Calculated properties

Within DFT (PBE), SnSiO4 (I41md) is found to have an a-axis lattice constant of 6.464 Å, a lattice parameter c of 5.944 Å, a mass per unit volume of 5.636 g/cc, a nearest-neighbor distance averaged over all atoms of 1.823 Å and an average nearest-neighbor distance around Si (CN = 6) of 1.860 Å. perovskite KTaO₃ was studied in PW91, where its mean atomic volume equals 13 Å³/atom. In the lab, it shows a volume of 12.69 Å³/atom (298 K, diffraction). orthorhombic AgCu₂Sn (Cmcm) was studied in DFT (PBEsol), where its a-axis lattice constant equals 5.834 Å, its unit cell dimension b equals 9.572 Å, its lattice parameter c equals 4.390 Å, its mass per unit volume equals 9.583 g/cc, its nearest-neighbor distance averaged over all atoms equals 2.678 Å and its smallest interatomic separation equals 2.662 Å. Within PBE+D4, neutral F at an interstitial site (Fᵢ) in trigonal Te (P3₁21) (supercell size: 27 atoms, reference: pure elements) (remark: doubtful: it includes the strain energy of another functional's geometry) is found to have a formation enthalpy of -1.6 eV. Within DFT (PBE), the (11-20) surface of HfZrSe4 (R-3m) (10.0 Å film) is found to have an electronic density of states near the Fermi level (within about 0.2 eV) of 0.142 states/eV per atom. Within PBEsol+U, the (001) surface plane of monoclinic NaMnF₄ (P2₁/c) (thickness t = 5.6 Å) (remark: doubtful: it includes the strain energy of another functional's geometry) is found to have a surface energy of 0.4 J/m^2. Within PBE+D4, the (010) surface of FeB-type LaSi (Pnma) (5.9 Å film) is found to have a calculated band gap of 0.0 eV. In the lab, bulk LaSi (Pnma) shows a band gap of 0 eV (metallic, no gap). A neutral Al vacancy (next to 8 Al, 3 Ti and 1 W) in TiWAl6 (C2/m) (24-atom cell) was studied in DFT (r2SCAN), where its electronic density of states near the Fermi level (within about 0.4 eV) equals 0.358 states/eV per atom. Ca3CO (Pm-3m) was studied in DFT (PBEsol), where its bulk elastic modulus equals 72 GPa. The (010) surface plane of orthorhombic InAl₂As₃ (Imm2) (thickness t = 6.2 Å) was studied in PET-OMat-S (machine-learned potential), where its surface energy equals 0.7 J/m^2. Within HSE06+D4, a neutral missing P atom (v_P) in rhombohedral AlGaNP (R3m) (supercell of 28 atoms) (remark: doubtful: the moment doesn't fit the electron count, so bands are partly filled on this k-mesh) is found to have a calculated maximum bandgap in the neighbourhood of the Fermi energy of 0.482 eV, a calculated E_gap (HOMO-LUMO) of 0.000 eV, a total spin magnetic moment of the cell of 0.750 μB and a largest on-site spin moment of 0.081 μB. Within r2SCAN+rVV10, tetragonal KLaTi₂O₆ (I4̄2m) is found to have an enthalpy of formation of -3.4 eV/atom. The (112̄0) surface plane of rhombohedral ordered AlP₀.₂As₀.₈ (R3m) (thickness t = 4.0 Å) was studied in DFT (PBEsol), where its ionization potential (IP) equals 5.6 eV. orthorhombic Al₂InGaTe₄ (I222) was studied in PET-OMAD-S (machine-learned potential), where its enthalpy of formation equals -0.2 eV/atom. Within DFT (PBEsol), cubic ordered Si₀.₈₇₅Ge₀.₁₂₅ (P4̄3m) is found to have an ω_max(Γ) of the simulation cell of 496.9 cm^-1 and a mixing energy relative to Si and Ge in the Fd3̄m structure of 4.818 meV/atom. tetragonal KNaGa₂Te₄ (I422) was studied in PET-OMAD-S+D3(BJ) (machine-learned potential), where its bulk elastic modulus equals 28 GPa.